DFT results

vdW-DF2 predicts that FeB-type TiSi has a volume of 15.6 Å³ per atom.
DFT-HSE06 gives Ba3Dy2P4S16 [Pbcn] a volume of 25.6 Å³ per atom. Experiment gives Ba3Dy2P4S16 (Pbcn) a volume of 24.72 Å³/atom (293 K, diffraction).
DFT-PBE predicts that Heusler Pd2ZrAl [Fm-3m, no. 225] has a volume of 16.9 Å³ per atom.
rVV10 predicts that B3 BeSe has a volume of 17.6 Å³ per atom.